Simulation summary

We ran LDA on InSn(112̄0) (#187) (4.9-Å-thick slab) (remark: doubtful: it includes the strain energy of another functional's geometry) and found that its surface formation energy is 0.6 J/m². We ran r2SCAN on the (110) surface of NiAuSn3 (P21/c) (9.2 Å film) and found that its E_vac − EF is 4.2 eV. When a film with its surfaces parallel to the (100) planes of CuAl₈ (t_film ≈ 8 Å, surface ∥ parent {110}_cubic, outermost Al → Co) is calculated with HSE06 (remark: doubtful), the E_vac − EF is 4.3 eV. We ran PBEsol on Ga replacing Al (site 1 of 3) in Sr₂MgIn₃Al₄ (#115) (1 of 16 replaced) and found that its substitution energy E_sub is -0.2 eV. When TiPd₄(110) (#87) (13.1-Å-thick slab) is calculated with r2SCAN, the surface formation energy is 1.8 J/m². When MoSn₂O₆(001) (#136) (9.7-Å-thick slab) is calculated with PBEsol, the largest atomic spin magnetic moment is 0.000 Bohr magnetons. We ran SevenNet-l3i5 (machine-learned potential) on WRhPt (#107) and found that its average volume per atom is 15 A^3/atom. When Ta₆Ru₅Rh (#12) is calculated with vdW-DF3-opt1 (remark: doubtful: it includes the strain energy of another functional's geometry), the ΔHf is -0.4 eV per atom. We ran r2SCAN on Ti₃Fe (#223) and found that its density of states N(E) averaged over approximately EF ± 0.4 eV is 1.575 states/eV per atom. We ran r2SCAN on YVO₄ (#63) and found that its unit-cell edge length a is 5.781 Å, its unit-cell parameter b is 8.640 Å and its unit-cell edge length c is 7.165 Å. We ran r2SCAN on S replacing O in FrYO₂ (#194) (1 of 16 replaced) (remark: doubtful) and found that its substitution energy E_sub is 1.9 eV. When the (11-20) surface of Cd4S3Te (R3m) (6.3 Å film) is calculated with MACE-MPA-0 (machine-learned potential), the surface formation energy is 0.3 J/m². When the (101) surface of anatase (TiO₂) (3.5-Å-thick slab) is calculated with PBEsol, the ionization potential is 7.8 eV. As measured, it has an ionisation energy of 8.07 eV ((101) face, photoelectron spectroscopy). When CuHg₂AlSe₄ (#82) is calculated with PBEsol, the bulk modulus is 61 GPa. We ran LDA on a neutral Nb vacancy in Sr₃Nb₂O₇ (#139) (supercell size: 24 atoms) and found that its density of states N(E) averaged over approximately EF ± 0.4 eV is 0.423 states/eV per atom. When a neutral Ni-on-Mg antisite in MgNi₄As₂ (#136) (relative to the pure elements, supercell of 28 atoms) is calculated with PBEsol, the ΔEf is 0.9 eV. When CaC2-type BaO₂ is calculated with rVV10, the theoretical maximum gap around the Fermi energy is 2.091 eV and the theoretical HOMO-LUMO energy gap ΔEHL is 2.091 eV. We ran MACE-MPA-0 (machine-learned potential) on Al₃GaP₂As₂ (#139) and found that its average volume per atom is 17 A^3/atom. When Al substituting for In (4-fold site) in Au2CuIn2Sn (P-4m2) (1 in 8) is calculated with r²SCAN+SOC, the density of states N(E) averaged over approximately EF ± 0.4 eV is 0.357 states/eV per atom. When In₂Ga₃BAs₆ (#6) is calculated with r2SCAN, the average volume per atom is 23 A^3/atom. We ran r²SCAN+rVV10 on CaV₃O₈(110) (#12) (4.7-Å-thick slab) and found that its largest atomic spin magnetic moment is 0.819 Bohr magnetons. We ran r2SCAN on Mn replacing Cu in tetragonal spinel GeCu₂O₄ (1 of 8 replaced) (remark: not the ground state) and found that its total spin moment per cell is 10 Bohr magnetons and its largest atomic spin magnetic moment is 3.427 Bohr magnetons. We ran HSE06 on the (10-10) surface of MnCu4In (P63mc) (12.7 Å film) and found that its theoretical band gap Eg is 0.0 eV. We ran r2SCAN on Cl replacing S (site 2 of 6) in a sheet of W₄MoS₆Te₄ (1 of 18 replaced) (remark: doubtful: the run may have ended in a false, metastable or unconverged electronic or spin state) and found that its total spin moment per cell is 0.000 Bohr magnetons and its largest atomic spin magnetic moment is 0.000 Bohr magnetons. When a film with its surfaces parallel to the (001) planes of Ca₄Sn₂N (roughly 7 angstroms thick, using the ordered phase's crystallographic axes) is calculated with PBEsol, the E_vac − EF is 3.3 eV. When W substituting for Sn in IrSn2 (Fm-3m) (1 in 16) is calculated with r2SCAN, the unit-cell edge length a is 6.341 Å, the doped-site bond distance d_avg, averaged over the 4 nearest neighbours is 2.565 Å and the change in cell volume per atom is -0.971 %. When MoPt₂SiGe₂(110) (#26) (9.9-Å-thick slab) is calculated with HISS, the density of states N(E) averaged over approximately EF ± 0.2 eV is 0.274 states/eV per atom. We ran r2SCAN on a film with its surfaces parallel to the (100) planes of ZrTiAg (ca. 9 Å thick, outermost silver exchanged for copper) and found that its magnetic moment is 0.3 Bohr magnetons per atom. When Zr replacing Sr in SrWO₄ (#15) (1 of 4 replaced) is calculated with TASK, the theoretical maximum gap around the Fermi energy is 3.222 eV and the theoretical HOMO-LUMO energy gap ΔEHL is 0.000 eV. We ran BEEF-vdW on Zn replacing Al in Ni₂Cu₃Al₃ (#189) (1 of 9 replaced) and found that its substitution energy E_sub is 0.7 eV. When CdHg₄Te₅(100) (#119) (9.2-Å-thick slab) is calculated with r2SCAN, the theoretical band gap Eg is 1.0 eV. Measurements on bulk Hg0.8Cd0.2Te (alloy, F-43m) find a band gap of 0.16 eV (298 K, optical absorption). When Cr₂Mn (#164) is calculated with PBEsol, the average volume per atom is 11 A^3/atom.